First-principles data

formula; symmetry; system; functional; remark; V/N [Å^3/atom]; experiment
delta-WC; -; +2.4% axial strain in the [0001] direction; HSE06 hybrid DFT; -; 10.5; unstrained WC (P-6m2): volume = 10.38 Å³/atom (300 K, diffraction)
B1 InN; -; -2.4% (110) biaxial strain; rSCAN; -; 12.2; unstrained InN (P63mc): volume = 15.39 Å³/atom (diffraction)
double perovskite Sr2AlTaO6; Fm-3m; -; r2SCAN+D3(BJ); -; 11.7; -
Ba2AgSb; R3m; -; PET-OMat-S (machine-learned potential); -; 45.6; -
Zr4CN3; Pmmm; -; AM05; -; 12.1; -
gamma-TiCu; P4/nmm; +1.2% biaxial strain in the (100) plane; r2SCAN meta-GGA; -; 14.2; unstrained TiCu (P4/nmm): volume = 14.22 Å³/atom (diffraction)
Ce2O2Te; P-3m1; -; r2SCAN meta-GGA; -; 21.7; Ce2O2Te (I4/mmm): volume = 21.38 Å³/atom (diffraction)
ZrNi2Si2; I4/mmm; -; optB86b-vdW; -; 13.7; volume = 13.61 Å³/atom (diffraction)
LuAgO; P4/nmm; -; BLYP; -; 18.8; -
Rb2Na2TiSe4; C222; -; BEEF-vdW; -; 35.7; -
CuPtAl2; Cmmm; -; DFT (PBEsol); doubtful: it relaxed to a cell whose proportions differ from the given one's by over 8%; 13.7; -
LaTiAlGe2; I-4m2; -; r2SCAN meta-GGA; -; 20.3; -
stannite Cu2ZnGeS4; I-42m; -1.5% (001) biaxial strain; DFT-LDA; -; 17.5; -
TaPt2Ni; I4/mmm; -; TPSS; -; 14.5; -
ordered ZnS0.5Te0.5; C2; -; r2SCAN meta-GGA; -; 23.8; -
MoAlOCl4; C2/m; -; r2SCAN+rVV10; -; 21.6; -
In2Ga2AlN5; I-4m2; -; DFT (PBEsol); -; 12.7; -
NiAs-type TiSe; P63/mmc; -; vdW-DF3-opt1; -; 16.7; volume = 17.06 Å³/atom (diffraction)
Ta2CdC; P6_3/mmc; -; HSE06 hybrid DFT; -; 15.4; -
Al4NAs2Sb; I-42m; P = 0.5 GPa; DFT (PBEsol); -; 19.9; -
ordered In0.25Al0.75Se; P6_3mc; P = 4.5 GPa; r2SCAN+D3(BJ); -; 23.3; -
Hf3SiC; Pm-3m; -; DFT (PBEsol); -; 16.8; -
ordered Si0.5Ge0.25Sn0.25; Fmm2; +1% axial strain in the [001] direction; OFR2; -; 25.2; -
RhPt3; Pm-3m; -; r2SCAN meta-GGA; -; 14.9; -